According to HISS, ZnCdMg2S4 [Cm] has a calculated band gap of 3.92 eV.
According to MN12-SX, AlInO3 [R3m] (at 12 GPa) has a calculated band gap of 3.69 eV.
According to HSE06, WO3 [P-421m] (-1.5% biaxial strain in the (100) plane) has a calculated band gap of 2.75 eV. In experiments on unstrained WO3 (monoclinic, P21/c), the band gap is 2.8 eV.
At the PBEsol+DMFT level, VRuAu2 [P4/mmm] shows a calculated band gap of 0.00 eV.
At the PBEsol level, Al2AsSb [P3m1] (-3.6% biaxial strain in the (10-10) plane, other dimensions held) shows a calculated band gap of 0.25 eV.
According to rev-vdW-DF2, Pt2SeS [Fmmm] (-0.75% uniaxial strain along [100]) has a calculated band gap of 0.00 eV.
According to r2SCAN, Ca2SrNSb [P4/mmm] has a calculated band gap of 0.56 eV.
At the r2SCAN+D3(BJ) level, Nb4C3 [I4/mmm] shows a calculated band gap of 0.00 eV.
At the DD-r2SCANH level, AlGa2P3 [I-4m2] (+3% biaxial strain in the (001) plane) shows a calculated band gap of 1.98 eV.
At the mBJ level, HfTi2O6 [P-31m] shows a calculated band gap of 3.71 eV.
According to HSE06, WV4Mn [F-43m] has a calculated band gap of 0.00 eV.
At the PBEsol+D3(BJ)+SOC level, Al2CuNaSe4 [I-4] shows a calculated band gap of 1.27 eV.
According to evGW@r2SCAN, NbScSrBaO6 [Cm] (+0.5% biaxial strain in the (001) plane) has a calculated band gap of 5.27 eV.
According to DD-RSH-CAM, SO3 [P21/c] (+0.75% biaxial strain in the (001) plane) has a calculated band gap of 10.89 eV.
At the r2SCAN level, YAgSeS [P3m1] (2 + 2 superlattice) shows a calculated band gap of 2.24 eV.
According to LDA, Zn2Cd2SSe2Te [Cm] has a calculated band gap of 0.24 eV.
According to LDA, SrSnO3 [Imma] (+4.5% shear strain between [001] and [100]) has a calculated band gap of 1.83 eV. Measurements on unstrained SrSnO3 (Pnma) find an optical gap of 4.1 eV (roughly, an indirect gap, at an unstated temperature).
According to r2SCAN, C2H3CuClN [P21/m] (on the lattice of C2H3AuClN) has a calculated band gap of 3.40 eV.
According to optPBE-vdW, Al2GeTe [I-42d] has a calculated band gap of 1.23 eV.
According to HSE06+D3, AlAsSiSe [P3m1] has a calculated band gap of 1.70 eV.
At the HISS level, BiSb3S6 [Cm] (at 1.5 GPa) shows a calculated band gap of 1.05 eV.
At the HSE06 level, In4GaAs3P2 [R3m] (at 2 GPa) shows a calculated band gap of 0.67 eV.
At the LDA level, ZrTi2SnS8 [P2/m] shows a calculated band gap of 0.00 eV.
According to PBEsol, Ga4NAs2Sb [I-4] has a calculated band gap of 0.00 eV.
According to GW (G₀W₀@PBEsol), BeCN2 [I-42d] (at 3 GPa) has a calculated band gap of 6.59 eV.
According to LC-ωPBE, ReK2RbO4 [I-4] (-1.6% biaxial strain in the (001) plane) has a calculated band gap of 9.10 eV.
According to HSE06, VIr [P21/m] has a calculated band gap of 0.00 eV.
According to r2SCAN+rVV10, GaInS3 [Cmc21] (+0.75% biaxial strain in the (010) plane) has a calculated band gap of 2.16 eV. Experiment gives unstrained GaInS3 (P61) a band gap of 2.73 eV (imaging spectroscopic ellipsometry).
According to GLLB-SC, ZnMg3SeTe3 [Cm] (-1.5% biaxial strain in the (100) plane) has a calculated band gap of 2.99 eV.
According to EV93, AuRaSeF [P4/nmm] (on the lattice of RaAuSF) has a calculated band gap of 0.77 eV.
At the DSH level, AlGaMgSe2Te2 [P1] shows a calculated band gap of 2.99 eV.
According to DD-r2SCANH, InTlCl3 [R3] has a calculated band gap of 3.61 eV.